Calculated properties

OFR2 gives YInOTe2 (P4/nmm) a calculated band gap of 0.00 eV. HSE06 gives Ca2AlCrF10 (P-1) (P = 6 GPa) a calculated band gap of 5.70 eV. r²SCAN predicts that PbCdTe2 (C2/m) has a calculated band gap of 0.00 eV. PBEsol+DMFT predicts that NiAu (Pm-3m) (lattice parameters set to PdAu values) has a calculated band gap of 0.00 eV. r²SCAN+D3(BJ) gives C6Cl6 (P21/c) a calculated band gap of 3.58 eV. GFN1-xTB (tight binding) gives 2H-tungsten disulfide (remark: doubtful: it relaxed to a cell whose proportions differ from the given one's by over 8%) a calculated band gap of 1.85 eV. Experiment gives it a band gap of 1.3 eV (approximate). GW (G0W0 from HSE06) predicts that Li2SrPH (Cmcm) has a calculated band gap of 2.75 eV. r²SCANh predicts that lanthanum oxide (La2O3) (Pnma) has a calculated band gap of 3.71 eV. Experiment gives La2O3 (P-3m1) a band gap of 6.0 eV (indirect, approximate). HSE06 predicts that HfTiIn4Al6 (I-42m) has a calculated band gap of 0.00 eV. HSE06 predicts that TlSe-type InGaTe2 (biaxially strained by -3% in the (100) plane, cell otherwise fixed) has a calculated band gap of 0.00 eV. PBEsol predicts that a sheet of Ge2SeTe (+3% uniaxial strain along a shortest lattice vector) has a calculated band gap of 0.50 eV. HSE06 gives barium dititanate (BaTi2O5) (C2/m) (P = 12 GPa) a calculated band gap of 3.32 eV. Measurements on BaTi2O5 (C2) at ambient pressure find a band gap of 3.4 eV (single crystal, optical absorption edge). PBEsol+SOC predicts that VCo2Sn (Fm-3m) has a calculated band gap of 0.00 eV. PBEsol+DMFT gives iron (Fe) (Fm-3m) (+2.4% shear deformation between [001] and [110]) a calculated band gap of 0.00 eV. In experiments on unstrained Fe (phase not stated), the band gap is 0 eV (a metal, no gap). HISS predicts that Ni5AuIn2 (I4/mmm) has a calculated band gap of 0.00 eV. HSE06+D3(BJ) predicts that CAl4I6O (R3m) has a calculated band gap of 2.26 eV.